## GaBr2I [#194]
GGA-PBEsol results
remark: doubtful: it relaxed to a cell whose proportions differ from the given one's by over 8%
electron effective mass m*: 0.49 m0

## Hf2IrGe2 [#127], in the Ta2IrGe2 lattice
vdW-DF-cx results
D(E) averaged from about 0.2 eV below to about 0.2 eV above EF: 0.466 states/eV per atom

## LaPO4 [#88]
MACE-MPA-0 (machine-learned potential) results
remark: without LO-TO splitting
highest-frequency Γ mode without LO–TO splitting: 938 cm^-1
measured: LaPO4 (P21/c): highest zone-centre phonon 1092 cm⁻¹ (powder, 295 K, infrared absorption)

## SnS2 [#166], at 4 GPa
TASK results
reciprocal of the direction-averaged inverse hole effective mass: 0.576 m0

## Ba2SBr2 [#166]
LDA results
V/N: 33.9 Å³/atom

## Pb2CdSnTe4 [#160], at 1.5 GPa
HLE17 results
calculated bandgap energy: 0.67 eV

## TiAg2Al4 [#166]
MACE-MPA-0 (machine-learned potential) results
formation energy per atom: -0.10 eV/atom

## C10H24Cu2N4O8 [#2], at 2 GPa
r2SCAN+D3(BJ) results
remark: not the ground state; doubtful: two programs disagree under rVV10
reciprocal of the direction-averaged inverse hole effective mass: 2.772 m0
maximum local spin moment: 0.641 μ_B

## HfV3SiC2 [Cmcm]
GGA-PBEsol results
remark: without LO-TO splitting
highest-frequency Γ mode without LO–TO splitting: 688 cm^-1

## Ga2TaPO8 [#65], at 6 GPa
B3LYP results
calculated bandgap energy: 3.33 eV

## Cu2HfS2Se [#12]
rev-vdW-DF2 results
calculated bandgap energy: 0.60 eV

## La2Cu2Mg [#71]
r²SCAN results
formation energy per atom: -0.16 eV/atom

## Y3Se2S2 [C2/m]
GGA-PBEsol results
D(E) averaged from about 0.2 eV below to about 0.2 eV above EF: 0.347 states/eV per atom

## MgCd2Te3 [#8], in the MgZn2Te3 lattice
PET-MAD-S 1.6 (machine-learned potential) results
K0: 69 GPa

## PbLaZnNbO6 [#146]
r2SCAN0 results
calculated bandgap energy: 5.35 eV

## Mg2IrO4 [#10]
GGA-PBEsol results
D(E) averaged from about 0.2 eV below to about 0.2 eV above EF: 0.585 states/eV per atom
spin polarization near EF: -8.67 %
maximum local spin moment: 0.110 μ_B